C5H10ClNO (P212121): theory against experiment

### Volume
| source | value | notes |
|---|---|---|
| r2SCAN+rVV10 | 9.08 Å³/atom | calculated |
| expt. | 9.62 Å³/atom | 200 K, diffraction |